First-principles data

At the r²SCAN+rVV10 level, the copper titanium sulfide CuTiS2 in R3m (remark: the magnetic order is undecided) shows a net magnetization of 0.07 μ_B/atom.
At the DFT-r2SCAN level, ScNi2Al in Pnma shows a net magnetization of 0.00 μ_B/atom.
According to DFT-r2SCAN, Mg3CoU2Ru3SbO20 in Cmm2 has a formation energy per atom of -2.14 eV/atom.
At the DFT-r2SCAN level, UNb3 intermetallic in Fm-3m shows a net magnetization of 0.00 μ_B/atom.
According to r²SCAN+U, FeSc2Al2O6N in P63mc has a volume of 10.6 Å^3/atom.
According to DFT-r2SCAN, the lanthanum iron silicide LaFe4Si2 in R-3m has a mass per unit volume of 6.29 g/cm³, a formation energy ΔEcp relative to the most competing phases of -21 meV per atom, a cohesion energy of 4.97 eV/atom and a total density of states (TDOS) at EF of 0.36 per eV per atom.
According to r²SCAN+U, CuO2 (copper dioxide) in Pbca has a volume of 9.8 Å^3/atom. Experiment gives CuO2 (Fmmm) a volume of 18.93 Å³/atom (diffraction).
At the r²SCAN+rVV10 level, the copper tungsten selenide Cu4WSe5 in P-1 shows a theoretical electronic band gap of 0.00 eV.
According to DFT-r2SCAN, NbVN2 in P63/mmc has a volume of 9.9 Å^3/atom.
According to r²SCAN+rVV10, the (130) surface of HgCd4S5 in I-4 has a surface formation energy of 0.65 J/m2.
At the DFT-r2SCAN level, GeSe (germanium(II) selenide) in P213 shows a formation energy ΔEcp relative to the most competing phases of 69 meV per atom.
According to DFT-r2SCAN, CsBiOF4 in Pmma has a volume of 20.0 Å^3/atom.
At the DFT-HSE06 level, As2O3 in I213 shows a theoretical electronic band gap of 2.89 eV. As measured, As2O3 (phase not stated) has a band gap of 4.0 eV (approximate value).
At the r²SCAN+rVV10 level, the nickel gallium aluminum sulfide Ni2GaAlS5 in P4/nmm shows a formation energy per atom of -0.66 eV/atom.
According to DFT-r2SCAN, the (100) surface plane of silver cobalt ruthenium oxide AgCo3Ru4O12 in Im-3 has a surface formation energy of 1.51 J/m2.
At the r²SCAN+rVV10 level, Hg3(BH4)2Te2 in I212121 (no spin) shows a mass per unit volume of 6.28 g/cm³ and a cohesion energy of 2.54 eV/atom.
At the r²SCAN+D4 level, Nb2VS9 in P21/m shows a formation energy per atom of -0.90 eV/atom.
At the DFT-r2SCAN level, V5O6 in P3112 shows a shear modulus of 96 GPa and a modulus of elasticity of 244 GPa.
According to DFT-r2SCAN, the barium hafnium oxide BaHf2O5 in Fddd has a volume of 14.4 Å^3/atom.
According to r²SCAN+rVV10, the copper zinc tin oxide Cu2ZnSnO4 in C2/m has a formation energy per atom of -1.30 eV/atom.
According to DFT-r2SCAN, the manganese zirconium nitride MnZr3N5 in P21/m has a theoretical minimum direct energy gap of 1.51 eV.
According to r²SCAN+rVV10, Sc2SnSe5 in C2/m has a formation energy per atom of -1.39 eV/atom.
According to r²SCAN+rVV10, YPd3Bi3 in P4/nmm has a mass per unit volume of 10.59 g/cm³, a formation energy ΔEcp relative to the most competing phases of 244 meV per atom, a cohesion energy of 4.00 eV/atom and a total density of states (TDOS) at EF of 0.46 per eV per atom.
At the DFT-r2SCAN level, Rh3V2O10 in P21/c shows a formation energy per atom of -1.65 eV/atom.
At the DFT-r2SCAN level, the vanadium nickel boride VNiB in Cmcm shows a bulk modulus K of 262 GPa.
According to r²SCAN+rVV10, the niobium molybdenum manganese phosphide NbMoMn3P5 in P-6m2 has a site magnetic moment (max.) of 2.74 μ_B and a ferromagnetic stabilization energy relative to the lowest competing magnetic order of -61 meV per magnetic atom.
At the DFT-r2SCAN level, Mo2FeCoPt4 in P4/mmm (remark: the magnetic order is undecided) shows a site magnetic moment (max.) of 3.42 μ_B, a volume magnetization μ0M of 0.00 T, an unsigned degree of spin polarisation at EF of 0.00 % and a ferromagnetic stabilization energy relative to the lowest competing magnetic order of -4 meV per magnetic atom.
At the DFT-r2SCAN level, the (102) surface of YCrCoSi2 in P4/nmm shows a workfunction of 4.32 eV.
According to r²SCAN+rVV10, RbKAuBi in Pnma has a mass per unit volume of 6.07 g/cm³, a formation energy ΔEcp relative to the most competing phases of -1 meV per atom and a cohesion energy of 2.50 eV/atom.
At the DFT-r2SCAN level, K4FeTe3 in Cc shows a net magnetization of 0.00 μ_B/atom.
According to DD-RSH-CAM with spin-orbit coupling, Sc3In3N2O2F20 in P1 has a theoretical electronic band gap of 9.54 eV.
According to DFT-r2SCAN, Mn2BeAl intermetallic in F-43m has a mass per unit volume of 4.87 g/cm³, a formation energy ΔEcp relative to the most competing phases of 146 meV per atom, a cohesion energy of 3.57 eV/atom and a total density of states (TDOS) at EF of 0.50 per eV per atom.